Compound; Symmetry; Functional; Remark; net spin moment [μB/atom]; lab value
Sc4MgB4ON2; R-3m; r²SCAN; -; 0.00; -
ordered Sn₀.₅Ge₀.₅Se₀.₅S₀.₅; No. 160; r²SCAN+rVV10; -; 0.00; -
PtAg4; I4/m; r²SCAN; -; 0.00; -
HfAl₂Si; No. 139; r²SCAN; -; 0.00; -
Mg₂Mo₃O₈; No. 186; PBE0; -; 0.00; -
Y₃GeS₂; No. 71; r²SCAN; -; 0.00; -
LaAl₃N₄; No. 152; r²SCAN; -; 0.00; -
AlVO4; P-1; r²SCAN+U; -; 0.00; -
Sc₄As₃Se; No. 221; r²SCAN+rVV10; -; 0.00; -
double perovskite Ba₂MgTeO₆; -; HSE06; -; 0.00; -
ZnBeP₂ON₄; No. 36; r²SCAN; -; 0.00; -
Y₄SbTe₃; No. 221; r²SCAN+rVV10; -; 0.00; -
LaY2Ga; P4/mmm; r²SCAN; -; 0.00; -
W₅Si₃Te₃Se₇S₆; No. 6; r²SCAN+rVV10; -; 0.00; -
Zr₂MoTe₂; No. 139; optB86b-vdW; -; 0.00; -
GdBO3; C2/c; r²SCAN; the magnetic order is undecided; 0.00; saturation moment per atom = 1.32 μB (powder, 2 K, magnetisation saturated in 9 T)